Computed values

With rev-vdW-DF2, we obtain for Sn₃In₆Te₁₁Se [Cm, monoclinic] a density of states within about 0.4 eV of the Fermi level of 0.342 states/eV per atom.
With r2SCAN-L, we obtain for orthorhombic MnAl₆ (uniaxial strain ∥ [010]: -2.4%, transverse dimensions constant) a density of states within about 0.4 eV of the Fermi level of 0.315 states/eV per atom.
Calculations on Cr₄CP₃ [C2, monoclinic] (at p = 8 GPa) with DFT (PBEsol) yield a density of states within about 0.4 eV of the Fermi level of 0.635 states/eV per atom.
Calculations on MnAu₅ [Pmmn, orthorhombic] (under biaxial strain of +2.4% in the (100) plane) with BEEF-vdW yield a density of states within about 0.4 eV of the Fermi level of 0.387 states/eV per atom, a spin polarisation near the Fermi level of -27.54 % and a largest spin moment on one atom of 4.018 μB.
Experiment gives Lu2V2O7 (Fd-3m) at ambient pressure an ordered moment of 0.95 μB (powder, for V, 5 K, SQUID saturation moment per V). With AM05, we obtain for pyrochlore Lu₂V₂O₇ [Fd-3m, cubic] (at p = 4 GPa) a density of states within about 0.4 eV of the Fermi level of 0.481 states/eV per atom, a spin polarisation near the Fermi level of 97.72 % and a largest spin moment on one atom of 0.987 μB.
Calculations on Fe₃CoPtNi₇ [Pmmm, orthorhombic] with AM05 yield a density of states within about 0.4 eV of the Fermi level of 0.902 states/eV per atom, a spin polarisation near the Fermi level of -58.29 % and a largest spin moment on one atom of 2.871 μB.
With HSE06 hybrid DFT, we obtain for LaCu₃O₄ [Pm-3n, cubic] (at p = 8 GPa) a density of states within about 0.4 eV of the Fermi level of 0.297 states/eV per atom.
Calculations on Hf₄NiAs [P4/mcc, tetragonal] with r2SCAN meta-GGA yield a density of states within about 0.4 eV of the Fermi level of 0.779 states/eV per atom.
Calculations on Nb₃Co₂Rh [Cm, monoclinic] with vdW-DF-C09 yield a density of states within about 0.4 eV of the Fermi level of 1.085 states/eV per atom.
With r2SCAN meta-GGA, we obtain for CoGe2 [Cmce] (+1% uniaxial strain along [100]) a density of states within about 0.4 eV of the Fermi level of 0.394 states/eV per atom, an energy relative to the unstrained cell of 0.873 meV/atom and a uniaxial stress, positive in tension of 1.978 GPa.
Calculations on CdWSe₄ [P2/c, monoclinic] with DFT-LDA yield a density of states within about 0.4 eV of the Fermi level of 0.334 states/eV per atom.
Calculations on Zr₆FeGa₅ [Immm, orthorhombic] with HSE06 hybrid DFT yield a density of states within about 0.4 eV of the Fermi level of 0.502 states/eV per atom, a spin polarisation near the Fermi level of 3.68 % and a largest spin moment on one atom of 2.917 μB.
With DFT-LDA, we obtain for CaNbO₂ [R-3m, rhombohedral] a density of states within about 0.4 eV of the Fermi level of 0.291 states/eV per atom.
With r2SCAN meta-GGA, we obtain for HfTe5 [Cmcm] (on the lattice of CrTe5) a density of states within about 0.4 eV of the Fermi level of 0.147 states/eV per atom.
Calculations on G-phase MnAl₁₂ (under biaxial strain of +1.5% in the (001) plane, other dimensions fixed) with DFT-LDA yield a density of states within about 0.4 eV of the Fermi level of 0.314 states/eV per atom.
Calculations on In4SiS3 [P2/c] with v2-sregTM yield a density of states within about 0.4 eV of the Fermi level of 0.241 states/eV per atom.
Calculations on TaW3Se7Te [P3m1] with DFT-LDA yield a density of states within about 0.4 eV of the Fermi level of 0.268 states/eV per atom.
With r2SCAN meta-GGA, we obtain for CoB₂O₄ [C2/c, monoclinic] (up-down-up-down spin configuration) a density of states within about 0.4 eV of the Fermi level of 0.397 states/eV per atom, a largest spin moment on one atom of 2.587 μB and an energy relative to the parallel start of 447.8 meV per Co atom.
With DFT (PBEsol), we obtain for Sn₅ZnSe₅Te [Pmm2, orthorhombic] a density of states within about 0.4 eV of the Fermi level of 0.163 states/eV per atom.
Calculations on La₂YNi₉ [R-3m, rhombohedral] with DFT (PBEsol) yield a density of states within about 0.4 eV of the Fermi level of 0.965 states/eV per atom.
Calculations on CoGe₄ [P3₁21, trigonal] with DFT (PBEsol) yield a density of states within about 0.4 eV of the Fermi level of 0.276 states/eV per atom, a shear modulus (Hill average) of 58.09 GPa, a Young's modulus (Hill average) of 147.7 GPa, an elastic constant C11 of 176.5 GPa, an elastic constant C12 of 74.28 GPa and an elastic constant C13 of 62.91 GPa.
Calculations on BiSb₃Te₆ [C2/m, monoclinic] (C2/m-ordered, unlike-pair fraction 37%) with DFT (PBEsol) yield a density of states within about 0.4 eV of the Fermi level of 0.593 states/eV per atom.
Calculations on ScICl [P1] (-1.5% biaxial strain in the (001) plane) with r2SCAN+D3(BJ) (remark: doubtful: the average over energy may be far from the value at the Fermi level itself, and can even change the other way) yield a density of states within about 0.4 eV of the Fermi level of 0.574 states/eV per atom.
Calculations on CoNiV4Se8 [P-1] (at 15 GPa) with MS-B86bl yield a density of states within about 0.4 eV of the Fermi level of 0.582 states/eV per atom.